PBEsol run on ordered Na1.5Li0.5O (Pn-3m) finished: volume = 12.8 Å^3/atom
PBEsol run on CaGaGeH (P3m1) finished: volume = 17.0 Å^3/atom; vs observed: volume 17.90 Å³/atom (diffraction)
PBEsol run on WC-type NbN finished: lattice parameter a = 2.934 Å, c = 2.856 Å, density = 8.341 g/cm³, mean distance to the closest neighbouring atom = 2.215 Å, shortest nearest-neighbor distance = 2.215 Å; vs observed: a = 2.95 Å (WC type, Nb-rich limit of homogeneity range); NbN (fcc, Fm-3m): density 8.47 g/cm³
PBE run on ordered TaAs0.75P0.25 (C2) finished: volume = 17.2 Å^3/atom
r2SCAN run on BaAg2TiS4 (010) surface (I222), film thickness 3.5 Å finished: mean distance to the closest neighbouring atom = 2.428 Å, geometric slab thickness excluding atomic radii = 2.485 Å, shortest nearest-neighbor distance = 2.302 Å
r²SCAN+D3(BJ) run on Bi2Sb2SeTe5 (P1), neutral tellurium antisite on the antimony site (next to 1 Se and 5 Te), 30-atom host supercell, chemical potentials taken from the elemental phases finished: formation energy E_f = 1.17 eV
HSE06 run on HfThSi2O8 (I-4m2), neutral silicon vacancy (site 1 of 2), 36-atom supercell finished: theoretical largest energy gap near the Fermi level = 4.751 eV, theoretical energy separation between the highest filled and lowest empty states = 4.751 eV
PBEsol run on ordered Ta0.75Nb0.25C (Cmmm), neutral tantalum vacancy (site 1 of 2), 32-atom supercell finished: DOS within ~0.4 eV of EF = 0.316 states/eV per atom
PBE run on Na2Bi2S3Te (Cm) finished: shortest nearest-neighbor distance = 2.806 Å
PBEsol run on Ca6SiGeO2 (Imm2) finished: density = 3.049 g/cm³, mean distance to the closest neighbouring atom = 2.487 Å, lattice parameter a = 6.591 Å, lattice constant b = 9.323 Å, c = 6.614 Å, average distance from Ge to its 12 nearest neighbors = 3.303 Å
PBEsol run on LiAg2Br3 (Cmmm) finished: bulk modulus B0 = 45 GPa
PBEsol run on Ga2NAs (R3m), (11-20) surface, 3.6 Å film finished: EA = 3.45 eV
WC run on dhcp La (0001) surface (P63/mmc), film thickness 6.1 Å finished: DOS within ~0.2 eV of EF = 1.702 states/eV per atom
vdW-DF-C09 run on ZnSiAsBi (11-20) surface (R3m), film thickness 6.2 Å finished: work function Φ = 4.72 eV
PET-OMAD-S (machine-learned potential) run on W3Mo2 (C2/m), (110) surface, 8.4 Å film finished: specific surface energy = 3.45 J m-2
PBEsol run on LuScSi2O7 (C2), substitutional aluminum on the silicon site, on 1 of 8 sublattice sites finished: lattice parameter a = 6.560 Å, lattice constant b = 8.704 Å, c = 4.755 Å, doped-site bond distance d_avg, averaged over the 4 nearest neighbours = 1.756 Å, relative change in mean atomic volume = 1.122 %
PW91 run on In2NP (11-20) surface (P3m1), film thickness 5.8 Å finished: specific surface energy = 0.57 J m-2
LAK run on LuNbO4 (001) surface (P21), film thickness 10.7 Å (remark: doubtful: it includes the strain energy of another functional's geometry) finished: specific surface energy = 2.13 J m-2
r²SCAN+D3(BJ)-ATM run on Ti3Ta3Al2C4 (P3m1) finished: DOS within ~0.4 eV of EF = 0.329 states/eV per atom
PET-OMat-S (machine-learned potential) run on SnGeSi4 (P-1) finished: VRH shear modulus G = 47.07 GPa, VRH-averaged elastic modulus E = 115.6 GPa, highest Γ-point phonon frequency of the simulation cell = 487.9 cm⁻¹, enthalpy of mixing ΔH_mix from the C2/m end members GeSi2 and SnSi2 = 2.318 meV per atom, Poisson's ratio (Hill) = 0.228, hardness (Vickers, empirical estimate) = 7.108 GPa
PET-OMat-S (machine-learned potential) run on BaSi2 (P6/mmm), neutral barium vacancy, Ba-rich case, periodic cell with 36 atoms finished: formation energy E_f = 2.64 eV
PET-OMAD-S (machine-learned potential) run on Hf3AsPS3 (P-6) finished: volume = 19.3 Å^3/atom
HSE06+D3(BJ) run on Al3GaTe2SeS, two-dimensional structure (remark: doubtful: it includes the strain energy of another functional's geometry) finished: enthalpy of mixing from the two-dimensional end members Ga4Te2SeS and Al4Te2SeS of the same structure type = -12.11 meV per atom
optB88-vdW run on Cu4TiP2As2 (P4/mmm), neutral phosphorus vacancy (8-fold site), 36-atom supercell finished: DOS within ~0.4 eV of EF = 0.431 states/eV per atom
LDA run on Nb2W2S5Se3 (P3m1) (remark: doubtful: it includes the strain energy of another functional's geometry) finished: E_form = -0.94 eV atom⁻¹
PBE+D3(BJ) run on CaH4CdO4, two-dimensional structure finished: ionisation energy = 4.56 eV
r2SCAN run on 211 MAX phase V2AlC, substitutional molybdenum on the vanadium site, on 1 of 16 sublattice sites finished: ΔE_sub = 0.73 eV
r²SCAN0 run on SiGe2N4 (Imma) (remark: doubtful: it includes the strain energy of another functional's geometry) finished: enthalpy of mixing ΔH_mix from the Fd-3m end members Si3N4 and Ge3N4 = -2.882 meV per atom
revPBE run on Fe (Fm-3m) (remark: doubtful) finished: DOS within ~0.4 eV of EF = 1.769 states/eV per atom
PBEsol run on FeNiSi2 (Pmn21), (010) surface, 10.6 Å film (remark: doubtful) finished: mean distance to the closest neighbouring atom = 2.275 Å, geometric slab thickness excluding atomic radii = 9.824 Å, shortest nearest-neighbor distance = 2.258 Å
PBEsol run on ordered Sn0.375Ge0.625 (Pmc21) finished: DOS within ~0.4 eV of EF = 0.089 states/eV per atom
PBE+D4 run on InGaZnO4 (R3m), substitutional nitrogen on the oxygen site (next to 3 In and 1 Zn), on 1 of 16 sublattice sites (remark: doubtful: it includes the strain energy of another functional's geometry) finished: ΔE_sub = 4.83 eV